2H-SnS2 in P-3m1, -0.5% biaxial strain in the (0001) plane by PBE0@PBE -> theoretical E_gap 2.8 eV [experiment: unstrained SnS2 (hexagonal, P-3m1): band gap = 2.3 eV]
indium aluminum antimonide In2AlSb3 in I-4m2 by DFT-PBEsol (remark: without LO-TO splitting) -> maximum zone-center phonon frequency (no LO-TO splitting) 304 cm⁻¹
indium bromide InBr in Cmcm by DFT-PBEsol (remark: without LO-TO splitting) -> maximum zone-center phonon frequency (no LO-TO splitting) 98 cm⁻¹
scandium aluminum nitride ScAl3N4 in P3m1 by DFT-HSE06 -> theoretical minimum direct band gap 4.384 eV
B1 BaS, +1.5% (111) biaxial strain by PET-OMat-S (machine-learned potential) -> energy difference ΔE with respect to the unstrained lattice 3.226 meV/atom, avg. in-plane stress (+ = tension) 1.012 GPa
Zr2N2S in P-3m1, +1.5% (0001) biaxial strain by HSE06@PBE -> theoretical E_gap 1.7 eV [experiment: Zr2N2S (P63/mmc): optical gap = 2.9 eV (film, nanostructure, 99 nm, ellipsometry)]
hexagonal La2O2S in P-3m1, at 4 GPa by DFT-PBEsol (remark: without LO-TO splitting) -> maximum zone-center phonon frequency (no LO-TO splitting) 414 cm⁻¹
HAlO2 in Pmn2_1, +1.5% (001) biaxial strain by DFT-PBE -> average electron effective mass 0.38 m_e
YNi2Si2 in I4/mmm by DFT-PBEsol -> ρ × λ parallel to the c axis 7.658 10⁻¹⁶ Ω m²
Pt in Fm-3m by DFT-r2SCAN -> ρ(300 K) 11 μΩ·cm [experiment: resistivity = 10.6 μΩ cm (bulk)]
indium nitride InN, +3% (0001) biaxial strain by DFT-PBEsol -> strain component in the direction normal to (0001) -2.499 %
beryllium zinc sulfide BeZnS2 in P-4m2, uniaxial [001] strain of -2.4% by DFT-PBEsol -> volume per atom 16 Å3/atom
Mg3NF3 in Pm-3m, -1.2% biaxial strain in the (111) plane by HSE06@PBE -> theoretical E_gap 5.3 eV
Zr2Ni in I4/mcm, at 6 GPa by DFT-PBEsol (remark: doubtful: the k-mesh, or the interpolation on it, may be too coarse) -> λep 0.788
MgSiO3 ilmenite by DFT (LDA) (remark: doubtful) -> harmonic average of the effective mass of holes over crystal directions 2.169 m_e
GeSi3 in P-4m2, shear strain of +3% between the [110] and [001] directions by DFT-PBEsol -> ⟨dNN⟩ 2.361 Å, minimum first-shell distance around Si 2.351 Å, longest Si bond length in the first coordination shell 2.409 Å